Calculated properties

Within r2SCAN+rVV10, Pt2Te3 (R-3m) is found to have a transport spin polarization (negative if minority spins dominate) of 0.00 %, an RMS Fermi velocity v_F,rms of 4.51 10⁵ m/s, a smallest principal plasma frequency of 0.99 eV, a resistivity scaling figure of merit ρ_0 × λ of 43.7 10⁻¹⁶ Ω m², a (ρλ)_min (best transport axis) of 31.9 10⁻¹⁶ Ω m² and a (ρλ)_max (worst axis) of 165.7 10⁻¹⁶ Ω m².

ZrGe4O10 (P-1) was studied in TASK, where its calculated E_g equals 3.59 eV.

Zn3MgO4 (Pmn21) was studied in r2SCAN+rVV10, where its bulk modulus K equals 146 GPa.

Within r2SCAN, a (100)-oriented Ga2Mg3La surface (C2/m) is found to have a surface formation energy of 0.99 J/m2.

MgBe2Se3 (Cc) was studied in r2SCAN with the gap of HSE06, with independent particles, where its extinction coefficient κ of the film at a wavelength of 532 nm equals 0.00 and its n (film, λ = 532 nm) equals 2.37.

Within r2SCAN, a (105)-oriented Y3GeSe2 surface (Immm) is found to have a work function of 2.91 eV.

Within AMSET without the carriers' screening of phonons (r2SCAN's bands fitted to HSE06's, with spin-orbit coupling), kesterite SnBeCu2S4 (temperature: 600, bands: hse06, carriers: holes, doping: 19) is found to have a μ_p at 600 K from AMSET of 18 cm2/V·s, a μ_h (AMSET, 600 K, second-best axis) of 17 cm2/V·s, a POP share of the total hole scattering rate at 600 K (pure crystal) of 95 %, a 1/τ_POP (holes, pure crystal, 600 K) of 92.2 per ps, a hole drift mobility μ computed using AMSET at a carrier density of 10¹⁹ cm⁻³ and 600 K of 13 cm2/V·s and a hole conductivity σ_p from AMSET (10¹⁹ holes/cm³, 600 K) of 21 S/cm.

Within r2SCAN, rutile vanadium(IV) oxide (P42/mnm) is found to have an enthalpy of formation of -2.62 eV/atom. In experiments on it, the formation enthalpy is -713 kJ/mol (tetragonal).

Sc3Pt2In3 (P-62m) was studied in r2SCAN, where its net spin moment equals 0.00 Bohr magnetons per atom.

Cu2MgSnSe4 (I-42m) was studied in r2SCAN, where its enthalpy of formation equals -0.62 eV/atom.

Within r2SCAN+rVV10, Bi3Sn9Ba4 (P63/mmc) is found to have a mass density of 7.23 g/cc, a formation energy ΔE_cp relative to the most competing phases of 13 meV atom⁻¹, a cohesive energy of 3.54 eV/atom and a total density of states (TDOS) at E_F of 0.43 per eV per atom.

Within r2SCAN+U, monoclinic copper monoxide (C2/c) is found to have a max. atomic moment of 0.64 μ_B and a magnetization of 0.00 T. In experiments on it, the ordered moment is 0.64 μB (for Cu).

Within r2SCAN, Tc4Ti3U (Pmmm) is found to have a shear modulus of 65 GPa and an E-modulus of 177 GPa.

Within HSE06, calcite-type iron(III) borate is found to have a net spin moment of 0.00 Bohr magnetons per atom.

Within r2SCAN, for the best-conducting or the mean polarisation, HfGe2 (Cmcm) (remark: above a zero of ε1 at 0.89 eV that is too damped to count) is found to have a lowest plasmon excitation energy (polarization-averaged or polarized along the best-conducting direction) of 18.52 eV.

Within r2SCAN, GaCu2Ca2 (Immm) is found to have a r2SCAN resistivity of a square wire of width 8 nm at 300 K, including any spin-orbit correction of 16.7 μΩ cm, a Drude momentum relaxation time of electrons at 300 K in r2SCAN, with any spin-orbit coupling correction included of 12.7 fs, a r2SCAN Ziman electron-phonon resistivity at 77 K, SOC-corrected where applicable of 3.49 μΩ cm, an ω_p (r2SCAN + SOC correction, if any) of 4.46 eV, a (1/ρ)(dρ/dT) of the phonon-limited resistivity at 300 K in r2SCAN with any SOC correction of 0.352 % per K and a maximum-to-minimum directional resistivity ratio from r2SCAN with any spin-orbit coupling correction of 4.44.